crystal  symmetry  functional  volume [Å3/atom]  experiment
hexagonal perovskite Ba₅Ta₄O₁₅  -  r2SCANh  14.3  volume 14.29 Å³/atom (298 K, diffraction)
RbGd₂CuTe₄  Cmcm  r²SCAN  32.9  -
Hf3V2Ge3  P63/mcm  r²SCAN  16.9  -
CaRuO4  Pbcn  r²SCAN  13.2  -